Computed values

Tl$_{2}$CeP$_{2}$S$_{7}$ in P2$_{1}$/c | revPBE (remark: it relaxed far from the starting structure) | volume per atom: 31 Å³/atom [experiment: volume 25.06 Å³/atom (175 K, diffraction)]